DFT results

formula	symmetry	measured	method	V/N [Å^3/atom]
CaPb3F8	Pm-3m	-	rMS-RPBEl	17.2
Ga3P2As	P6_3mc	-	DFT-LDA	20.4
Zr3S4Se2	Cm	-	r2SCAN+rVV10	23.8
MoRu3Al2	P4/mmm	-	HSE12s	13.5
Pd2AgZn	P4/mmm	-	r2SCAN meta-GGA	15.0
Nb6RuAu	Pm-3	-	BLYP	18.3
Pb2SnSSe2	Imm2	-	HSE06 hybrid DFT	27.9
NaCl-type SrSe	-	volume 30.23 Å³/atom (diffraction)	DFT (PBEsol)	29.9